Simulation summary

When tetragonal BiInPt<sub>5</sub> [P4/mmm] is calculated with r2SCAN meta-GGA, the volume is 18.2 A^3/atom. When monoclinic Cd<sub>2</sub>Mg<sub>2</sub>Te<sub>3</sub>Se [C2] is calculated with r2SCAN+rVV10, the crystal density is 4.75 g/cm^3, the ΔE vs. competing phases is 42 meV atom⁻¹ and the E<sub>coh</sub> per atom is 2.91 eV atom⁻¹. We ran r2SCAN+rVV10 on trigonal Ti<sub>2</sub>Ag<sub>3</sub>LiSe<sub>6</sub> [P31m] and found that its incompressibility is 64 GPa. We ran r2SCAN meta-GGA on triclinic Ga<sub>2</sub>BaSiS<sub>6</sub> [P1] and found that its maximum electromechanical coupling coefficient k_t² is 3.9 %, its piezoelectric charge coefficient d<sub>33</sub> along the direction of its maximum is 13.5 pC/N, its maximum longitudinal piezoelectric stress coefficient is 0.60 C/m², its largest transverse piezoelectric stress coefficient e<sub>31</sub>,f of a film clamped in plane is 0.35 C/m², its maximum longitudinal piezoelectric voltage coefficient is 124.0 mV m/N and its (e<sub>31</sub>,f²/ε)_max is 1.1 GPa. When tetragonal vanadyl phosphate [P4/n] is calculated with Boltzmann equation in r2SCAN+rVV10, the relative coherence contribution to the lattice thermal conductivity at 300 K (BTE, r2SCAN) is 3.35 %, the κ<sub>L</sub>,max/κ<sub>L</sub>,min at 300 K (r2SCAN, BTE) is 3.46, the lattice contribution to the thermal conductivity along the least conducting axis at 300 K, calculated by solving the BTE with the r²SCAN functional is 3.86 W/(m·K), the mean relative phonon linewidth at 300 K (BTE, r2SCAN) is 1.37 % and the isotropically averaged lattice contribution to the thermal conductivity at 300 K (vdW-corrected r2SCAN) is 10.2 W/(m·K). When Hf2RhIr [Cmcm] is calculated with DFT-LDA, the heat of formation is -0.93 eV atom⁻¹. We ran r2SCAN meta-GGA on orthorhombic NbTi<sub>2</sub>C<sub>2</sub>N [Immm] and found that its magnetic moment per atom is 0.00 μB per atom. We ran r2SCAN meta-GGA on monoclinic ZnHgMg<sub>2</sub>Sb<sub>4</sub> [P2<sub>1</sub>] and found that its magnetic moment per atom is 0.00 μB per atom. We ran r2SCAN meta-GGA on ZnAl4 [I4/m] and found that its heat of formation is 0.03 eV atom⁻¹. When tetragonal AlZn<sub>2</sub>AgTe<sub>4</sub> [I-42m] (temperature: 900, bands: hse06, carriers: electrons, doping: 19) is calculated with strained cells' levels (r2SCAN, without spin-orbit coupling), the electron deformation potential is 6.1 eV. We ran r2SCAN+rVV10 on PbF2 [Fm-3m] and found that its volume is 17.1 A^3/atom. In experiments on it, the volume is 17.38 Å³/atom (diffraction). When NaAsP2S6 [P21] is calculated with r2SCAN meta-GGA, the volume is 23.6 A^3/atom.